DFT results

| Crystal | Symmetry | System | experiment | Method | Calculated smallest direct gap [eV] |
|---|---|---|---|---|---|
| rhombohedral LaAlO3 | R-3c | -0.8% uniaxial strain along [0001] | unstrained LaAlO3 (R-3c): band gap 5.6 eV (single crystal, optical measurement) | HSE | 5.375 |
| AgGaSeTe | Cc | under an applied pressure of 6 GPa | - | WC | 0.495 |
| ordered Cs0.8K0.2H | R-3m | - | - | DFT-LDA | 2.015 |
| Ba2MgS2Cl2 | I4/mmm | - | - | BLYP | 2.890 |
| Sc2Se2Te | Immm | - | - | HSE12 | 2.409 |
| zinc-blende beryllium selenide | F-43m | (110) in-plane biaxial strain of +0.8% | unstrained BeSe (zincblende, F-43m): smallest direct gap 5.5 eV (direct gap at zone centre) | DD-RSH-CAM | 5.646 |
| KAg2YCl6 | R-3 | - | - | GW (G0W0 from HSE06) | 5.988 |
| ordered Cd0.6Zn0.4S0.2Te0.8 | R3m | - | - | N12 | 0.493 |
| YHOSe | P21/m | -4.5% biaxial strain in the (001) plane, other dimensions held | - | r²SCAN | 3.004 |
| CuGaI4 | I-4 | under an applied pressure of 1.5 GPa | - | PBEsol+D3(BJ) | 1.340 |
| Na2Mg2Si2O7 | P-31m | - | - | DFT-LDA | 3.991 |
| SrP2O6 | C2/m | - | - | HSE | 6.850 |